## HfSn₄S₉Se (space group Cm), free-standing 2D crystal, 1 layer
HSEsol results
electron affinity: 5.50 eV

## Ba₃Sr(112̄0) (space group P6̄m2), 4.3 Å film
rev-vdW-DF2 results
remark: doubtful: it includes the strain energy of another functional's geometry
surface energy: 0.41 J/m²

## In3GaPAs3 (space group P3m1), (11-20) surface, 6.3 Å film
r2SCAN+D4 results
electron affinity: 4.22 eV

## Sc₄Ga₂O(100) (space group I4/mmm), 4.2 Å film
r2SCAN+D3(BJ)-ATM results
remark: doubtful: the gap is so narrow that the bands may be crossed or inverted
computed band gap: 0.06 eV

## HfBiTe (space group R3̄m)
rev-vdW-DF2 results
volume: 29.2 Å³ per atom

## Ba₂AgAuSb₂ (space group P6̄m2), Ge-for-Sb substitution (next to 3 Ag), 1 in 8
GGA-PBEsol results
density of states within about 0.4 eV of the Fermi level: 0.251 states/eV per atom

## Au₆In₃Sb₂ (space group P2₁/c)
HSE06 results
computed band gap: 0.00 eV

## Hf2NiZnN (space group P4/nmm), (100) surface, 10.2 Å film
HSE06 results
work function: 3.76 eV

## 3R β-CuCNS (space group R3m)
PBE0-1/3 results
computed widest gap near the Fermi level: 4.945 eV
computed gap between filled and empty levels: 4.945 eV
experiment: band gap 3.6 eV (beta, hexagonal (rhombohedral), powder, UV-visible absorption)

## HfZrCGe (space group P6̄m2), neutral Hf-site vacancy, 32-atom cell
r²SCAN results
density of states within about 0.4 eV of the Fermi level: 0.296 states/eV per atom

## Rh₄Ni₅ (space group I4/mmm)
HSE06 results
remark: doubtful: the cells may be in different spin or electronic states, so their differences needn't come from the stated change
density of states within about 0.2 eV of the Fermi level: 0.487 states/eV per atom
spin polarisation near the Fermi level: -52.10 %

## Sr4Ni4Sn2Si3Ge3 (space group Cm)
HSEsol results
density of states within about 0.4 eV of the Fermi level: 0.339 states/eV per atom

## Ti4CrPd3 (space group P4/mmm), neutral Pd vacancy (13-fold site), 32-atom cell
r2SCAN+rVV10 results
density of states within about 0.4 eV of the Fermi level: 1.072 states/eV per atom

## Bi2AsTe (space group R-3m)
PET-OMat-S (machine-learned potential) results
remark: without LO-TO splitting
highest zone-center phonon: 131 cm⁻¹

## MnCo3B2 (space group Fmm2)
MACE-MPA-0 (machine-learned potential) results
formation energy: -0.29 eV per atom

## CsEuS₂(112̄0) (space group R3̄m), 4.1 Å film
GGA-PBEsol results
surface energy: 0.45 J/m²